Simulation summary

| compound | symmetry | case | method | remark | result | lab value |
|---|---|---|---|---|---|---|
| MgNi2O4 | No. 88 | collinear AFM, moments changing sign from one (001) plane to the next | PBEsol | - | lattice constant a 5.853 Å; c-axis lattice parameter 8.043 Å; crystal density 4.957 g/cc; average nearest-neighbor distance 1.882 Å | - |
| pentacene (C22H14) | No. 2 | at 0.5 GPa | HSE06+D3 | doubtful: two programs disagree under rVV10 | lattice constant a 6.100 Å | C22H14 (P-1): a = 6.266, b = 7.775, c = 14.53 Å (single crystal, 300 K, single-crystal XRD, on the paper's own axes) |
| beta-molybdenum digermanide | - | uniaxial strain ∥ [110]: +1.6% | r2SCAN | - | lattice constant a 3.345 Å; c-axis lattice parameter 8.167 Å; crystal density 8.769 g/cc; average nearest-neighbor distance 2.658 Å; distance from molybdenum to the closest atom in its first coordination shell 2.691 Å; maximum distance from Mo to its first-shell neighbors 2.763 Å | unstrained MoGe2 (β, I4/mmm): a = 3.313, c = 8.195 Å (X-ray diffraction); unstrained MoGe2 (β, MoSi2 type, I4/mmm): density 8.91 g/cm³ (X-ray) |
| Pb3STeSe | C2/m | +1.2% biaxial strain in the (100) plane | HSE06 | - | lattice constant a 22.61 Å; unit-cell parameter b 4.450 Å; c-axis lattice parameter 7.718 Å; crystal density 7.827 g/cc; average nearest-neighbor distance 3.057 Å; distance from lead to the closest atom in its first coordination shell 2.952 Å | - |